Calculated properties

Ba2Ca(BO3)2 (space group C2/m) / r2SCAN+rVV10 / calculated Eg^dir: 4.83 eV
monoclinic SnBa₂Te₃ (space group C2/c, no. 15), NSP calculation / HSEsol / calculated Eg^dir: 2.23 eV / density ρ: 5.47 g cm⁻³
triclinic Bi₁₆AlO₃₉S₇F (space group P1, no. 1), NSP calculation / HSE / calculated Eg^dir: 3.68 eV / density ρ: 7.48 g cm⁻³
RbHoP2O7 (space group P21/c) / HSE (remark: 4f levels left out) / calculated Eg^dir: 7.07 eV
KTlSbF5 (space group Cmcm) / HSE / calculated Eg^dir: 5.02 eV
hexagonal CuKSe (space group P6₃/mmc, no. 194) / HSEsol / calculated Eg^dir: 1.33 eV / density ρ: 4.26 g cm⁻³ / ΔE vs. competing phases: -29 meV/atom
CaMg2N2 (space group P-3m1) / HSE / calculated Eg^dir: 3.28 eV [observed: band gap = 3.25 eV (powder, optical reflectance)]
orthorhombic aluminum phosphate (AlPO₄) (space group Pnma, no. 62) / r2SCAN+U / calculated Eg^dir: 6.90 eV
orthorhombic In₂BaTe₂S₂ (space group Cccm, no. 66) / HSE / calculated Eg^dir: 2.73 eV / bandgap calculated with spin–orbit coupling (SOC): 2.40 eV
tetragonal Zn₄Y₈Ba₅O₂₁ (space group I4/m, no. 87) / HSE / calculated Eg^dir: 4.96 eV
sanmartinite (zinc tungstate) / HSE / calculated Eg^dir: 4.42 eV / bandgap calculated with spin–orbit coupling (SOC): 4.38 eV
tetragonal SnIn₂ZnP₄ (space group I4̄, no. 82) / HSE / calculated Eg^dir: 1.46 eV
chalcopyrite lithium aluminum telluride / HSEsol / calculated Eg^dir: 2.96 eV / bandgap calculated with spin–orbit coupling (SOC): 2.72 eV / density ρ: 4.11 g cm⁻³ / ΔE vs. competing phases: -55 meV/atom
tetragonal La₂CaSe₄ (space group I4̄2d, no. 122) / HSE / calculated Eg^dir: 2.63 eV / bandgap calculated with spin–orbit coupling (SOC): 2.46 eV
BiInO3 (space group Pna21) / HSE / calculated Eg^dir: 4.29 eV / bandgap calculated with spin–orbit coupling (SOC): 3.74 eV
rhombohedral RuAlLa₂O₆ (space group R3̄, no. 148) / r²SCAN / calculated Eg^dir: 0.50 eV
BiCuTe2 (space group P3m1) / HSE / calculated Eg^dir: 1.04 eV
Y3AlSe6 (space group Cmc21) / HSE / calculated Eg^dir: 2.66 eV
orthorhombic Sn₃KAs₃ (space group Pnma, no. 62) / HSE / calculated Eg^dir: 1.11 eV / bandgap calculated with spin–orbit coupling (SOC): 0.86 eV
orthorhombic Nb₂Ba₂O₇ (space group Cmc2₁, no. 36) / HSE / calculated Eg^dir: 5.00 eV / bandgap calculated with spin–orbit coupling (SOC): 4.43 eV / density ρ: 5.71 g cm⁻³ / ΔE vs. competing phases: -1 meV/atom
chalcopyrite SnMgSb₂ / HSE / calculated Eg^dir: 0.98 eV / bandgap calculated with spin–orbit coupling (SOC): 0.77 eV / density ρ: 4.63 g cm⁻³ / ΔE vs. competing phases: 4 meV/atom
cubic NaRb₂SbCl₆ (space group Fm3̄m, no. 225) / HSE / calculated Eg^dir: 4.09 eV / bandgap calculated with spin–orbit coupling (SOC): 3.80 eV
MgSi2B2O8 (space group P-1) / HSE / calculated Eg^dir: 6.69 eV
orthorhombic tantalum pentoxide (Ta₂O₅) (space group Pmmn, no. 59) / HSE / calculated Eg^dir: 4.58 eV / bandgap calculated with spin–orbit coupling (SOC): 3.90 eV / density ρ: 7.61 g cm⁻³ / ΔE vs. competing phases: -114 meV/atom [observed: Ta2O5 (Amm2): band gap = 4.0 eV (powder, diffuse reflectance); Ta2O5 (phase not stated): band gap = 3.9 eV, density = 8.2 g/cm³ (printed as specific gravity)]